Within r²SCAN+D4, NPSr3 in Cm is found to have an E_f of -0.87 eV per atom.
Li2O in Pnma (+1% uniaxial strain along [010]) was studied in PBEsol (remark: without LO-TO splitting), where its highest-frequency Γ mode without LO–TO splitting equals 663 cm-1. Experiment gives unstrained Li2O (antifluorite, Fm-3m) a highest zone-centre phonon of 520 cm⁻¹ (powder, Raman spectroscopy).